- zinc(II) selenide, (11-20) thin film, thickness ~8 Å, Te replacing the outermost Se atoms: HSE06 calculated smallest direct gap 3.103 eV
- aluminium monoxycarbide (11-20) surface (space group P-6m2), 8.6-Å-thick slab: HSE06@PBE calculated smallest direct gap 3.630 eV
- SrCaTi2O6 (space group I-42m), (100) surface, 8.1 Å film: GGA-PBEsol calculated smallest direct gap 2.494 eV
- magnesia (110) surface, 13.4-Å-thick slab: PBE0@PBE calculated smallest direct gap 4.452 eV; vs experiment: bulk MgO (rock-salt, Fm-3m): band gap 7.8 eV (approximate)
- ScInN2 (space group R-3m): vdW-DF-C09 calculated smallest direct gap 2.256 eV
- c-boron monophosphide: HSE06 calculated smallest direct gap 4.360 eV; vs experiment: BP (F-43m): smallest direct gap 4.25 eV (film, photo- and electroreflectance)
- zirconium orthogermanate (001) surface (space group I41/a), 10.5-Å-thick slab: GGA-PBE calculated smallest direct gap 3.979 eV
- beta-InSe (space group P63/mmc), sheet, 2 layers: revPBE+D3 calculated smallest direct gap 1.225 eV; vs experiment: bulk InSe (P63/mmc): band gap 1.34 eV (12 K, photoluminescence)
- BiSbSTe2 (space group R3m): PBE+D3 calculated smallest direct gap 0.406 eV
- CdZnTe2 (110) surface (space group I-42d), 6.7-Å-thick slab: HSE06 calculated smallest direct gap 2.500 eV
- MgZnSe2, (11-20) thin film, roughly 8 Å in thickness, a {110} face of the cubic parent, outermost selenium substituted with tellurium: HSE06 calculated smallest direct gap 3.179 eV
- InGaNAs, (11-20) film, about 8 Å thick (on the ordered crystal's own axes), with Sb for the outermost As: HSE06 calculated smallest direct gap 0.996 eV
- SrSnS2 (010) surface (space group P21/c), 17.5-Å-thick slab: rSCAN calculated smallest direct gap 1.936 eV
- chalcopyrite CuGaSe2 (space group I-42d): HSE06+D3(BJ) calculated smallest direct gap 1.108 eV; vs experiment: band gap 1.68 eV (chalcopyrite)
- B1 sodium fluoride (001) surface, 6.8-Å-thick slab: LDA calculated smallest direct gap 5.923 eV; vs experiment: bulk NaF (NaCl structure, Fm-3m): band gap 11.6 eV
- PbSn3O4 (space group Amm2), 2D sheet, 2-layer-thick film: HSEsol calculated smallest direct gap 2.390 eV